Simulation summary

Mg2CdHgTe4 in Cm was studied in HSE06@PBE, where its calculated direct gap Eg,dir equals 1.782 eV. Within SCAN, Cd4SbB3O10 in Cm is found to have a calculated direct gap Eg,dir of 3.090 eV. Within PW91, ordered MgS0.75Te0.25 in Pm (+1.5% uniaxial strain along [010]) is found to have a calculated direct gap Eg,dir of 2.292 eV. When unstrained GaN (zincblende, F-43m) is measured, the band gap is 3.24 eV (300 K, direct). Within LDA, zinc-blende GaN (+2.4% biaxial strain in the (110) plane, other dimensions held) is found to have a calculated direct gap Eg,dir of 1.368 eV. Within r2SCAN, Sr3CdF8 in Pm-3m is found to have a calculated direct gap Eg,dir of 5.566 eV. Li2GaAlO4 in C2/m was studied in HSE06@PBE, where its calculated direct gap Eg,dir equals 6.820 eV. zinc-blende SiGe in F-43m (+3.6% biaxial strain in the (110) plane, other dimensions held) was studied in HSEsol, where its calculated direct gap Eg,dir equals 1.500 eV. Mg2SSe in P4/mmm (+1.5% uniaxial strain along [110], other dimensions held) was studied in HSE06@PBE, where its calculated direct gap Eg,dir equals 3.155 eV. Within WC, InScO3 in R-3c is found to have a calculated direct gap Eg,dir of 1.798 eV. K2Sn2O3 in I213 (+1.6% biaxial strain in the (111) plane) was studied in HSE06@PBE, where its calculated direct gap Eg,dir equals 1.893 eV. Within HSE06@PBE, ordered GaSe0.5S0.5 in R3m is found to have a calculated direct gap Eg,dir of 1.876 eV. In experiments on In0.75Ga0.25P (P63mc), the band gap is 1.6 eV (nanostructure, 10 K, photoluminescence assigned to band-to-band emission). Within HSE06@PBE, ordered In0.75Ga0.25P in Amm2 (+2.25% shear strain between [100] and [010]) is found to have a calculated direct gap Eg,dir of 1.298 eV. Within PBEsol, CdZnS2 in P3m1 (-1% biaxial strain in the (0001) plane) is found to have a calculated direct gap Eg,dir of 1.294 eV. Within HSE06, layered LiCoO2 in R-3m (+2% biaxial strain in the (0001) plane) is found to have a calculated direct gap Eg,dir of 4.261 eV. Ba3WO6 in R-3 (+1.6% biaxial strain in the (0001) plane, other dimensions held) was studied in PBE0@PBE, where its calculated direct gap Eg,dir equals 5.378 eV. CO2 in P6222 was studied in rev-vdW-DF2, where its calculated direct gap Eg,dir equals 6.455 eV.